Compound	Symmetry	Case	Functional	Remark	Result	expt.
trigonal RaInO6I	P312, trigonal	-	B3LYP	without LO-TO splitting	maximum zone-center phonon frequency (no LO-TO splitting) 681 cm-1	-
orthorhombic PbMg2ZnSeTe3	Amm2, orthorhombic	-	PET-MAD-S 1.6 (machine-learned potential)	-	mean atomic volume 27 Å³/atom	-
monoclinic In2AlGaTe3Se	Cm, monoclinic	-	LDA	-	mean atomic volume 28 Å³/atom	-
Zr4CN2O	P2/m	-	MACE-MPA-0 (machine-learned potential)	-	bulk modulus B 237 GPa	-
chalcopyrite-type ZGP	-	(110) biaxial strain, ε = +0.5%	HSEsol+SOC	-	theoretical direct gap E_g,dir 1.943 eV; ΔE vs. the undeformed cell 0.592 meV atom⁻¹; avg. in-plane stress (+ = tension) 0.962 GPa	unstrained ZnGeP2 (chalcopyrite, I-42d): smallest direct gap 2.37 eV (300 K, A transition, pseudodirect material)
cubic Pd3Ag	Pm-3m, cubic	under biaxial strain of -2.25% in the (001) plane, other dimensions fixed	MN12-SX	doubtful	average v_F 6.344 10⁵ m/s	-
tetragonal Pt4NiAu	P4/mmm, tetragonal	-	r2SCAN-L	-	magnetization M 0.3 Bohr magnetons per atom	-
trigonal CaInFeF6	P312, trigonal	-	r2SCAN	without LO-TO splitting	maximum zone-center phonon frequency (no LO-TO splitting) 478 cm-1	-
orthorhombic Cr2Ni3AuPd2	Fmmm, orthorhombic	-	PBEsol	-	mean separation ⟨d⟩ between nickel and its 12 closest neighbors 2.632 angstrom	-
rhombohedral cesium hexafluoroosmate(V) (CsOsF6)	R-3, rhombohedral	uniaxially strained by +3% along [1-100]	PET-OMat-S (machine-learned potential)	without LO-TO splitting	maximum zone-center phonon frequency (no LO-TO splitting) 626 cm-1	-
NbIrSn	F-43m	-	PBEsol	-	heat of formation -0.5 eV atom⁻¹	-
Mg2CdZnTe4	R3m	-	PBEsol	-	lowest zone-centre optic mode frequency (negative when imaginary) 23.31 cm-1	-
tetragonal La6Zn4AlSn	I4/mmm, tetragonal	-	r2SCAN	-	D(E) averaged from about 0.4 eV below to about 0.4 eV above E_F 0.805 states/eV per atom	-
KLiPdF6	P312	-	r2SCAN	without LO-TO splitting	maximum zone-center phonon frequency (no LO-TO splitting) 608 cm-1	-
rhombohedral Ba2OsBiO6	R-3, rhombohedral	uniaxially strained by -0.75% along [1-100]	r2SCAN	not the ground state	magnetization M 0.3 Bohr magnetons per atom	-
cubic Ca4Cu	Pm-3m, cubic	-	PBEsol	-	theoretical bandgap 0.0 eV	-
rhombohedral Al4NP2As	R3m, rhombohedral	at a pressure of 6 GPa	r2SCAN	-	lowest zone-centre optic mode frequency (negative when imaginary) 68.96 cm-1	-
YbCo2	Fd-3m	+2% biaxial strain in the (001) plane	PBEsol	-	crystallographic density D_x 11.08 g/cm^3; mean distance to the closest neighbouring atom 2.600 angstrom; minimum first-shell distance around Yb 2.857 angstrom; distance from Yb to its farthest first-shell neighbor 3.049 angstrom; lattice strain Δd/d_0 of the (001) planes -2.448 %	-
trigonal BaZn2MgSi2O8	P-3, trigonal	-	HSE06	-	mean atomic volume 12 Å³/atom	-
tetragonal Mo2RhCu	P4/mmm, tetragonal	-	r2SCAN	-	D(E) averaged from about 0.2 eV below to about 0.2 eV above E_F 0.980 states/eV per atom; average v_F 3.749 10⁵ m/s	-
trigonal GaAlAsBi	P3m1, trigonal	-	LDA	-	lowest zone-centre optic mode frequency (negative when imaginary) 39.44 cm-1	-
tetragonal ordered Ta0.5Nb0.5Pt4	P4/m, tetragonal	-	PBEsol	-	bulk modulus B 283 GPa	-
Cu3Au-type TiIr3	-	(001) biaxial strain, ε = +2%	HSE06	-	mean atomic volume 14 Å³/atom	unstrained TiIr3 (Pm-3m): volume 14.21 Å³/atom (diffraction)
Zn2Al	Cmmm	-	HSE06	-	D(E) averaged from about 0.2 eV below to about 0.2 eV above E_F 0.253 states/eV per atom	-
rhombohedral SrAl2TiO6	R-3, rhombohedral	fixed BaAl2TiO6 cell	DD-r2SCANH	-	theoretical direct gap E_g,dir 6.734 eV	-
orthorhombic Pt3Si2	Cmcm, orthorhombic	-	LAK	doubtful: it includes the strain energy of another functional's geometry	heat of formation -0.6 eV atom⁻¹	-
RuGe2	C2/m	+1% uniaxial strain along [100], other dimensions held	r2SCAN	-	D(E) averaged from about 0.2 eV below to about 0.2 eV above E_F 0.169 states/eV per atom; ΔE vs. the undeformed cell 1.522 meV atom⁻¹; axial stress under uniaxial loading (tensile positive) 3.239 GPa	-
NaCl-type gallium(III) nitride	-	-	PBEsol	without LO-TO splitting	maximum zone-center phonon frequency (no LO-TO splitting) 242 cm-1	GaN (F-43m): highest zone-centre phonon 552 cm⁻¹
trigonal InAl2N3	P3m1, trigonal	uniaxially strained by -2% along [0001]	PBEsol	-	mean atomic volume 12 Å³/atom	-
tetragonal MgAt2	P42/nmc, tetragonal	-	rVV10	-	lowest zone-centre optic mode frequency (negative when imaginary) 22.64 cm-1	-
tetragonal SrAuSn2Si	I4mm, tetragonal	-	HSE12s	-	mean atomic volume 25 Å³/atom	-
hexagonal SrNi3Si2	P6/mmm, hexagonal	-	vdW-DF2	-	mean atomic volume 16 Å³/atom	-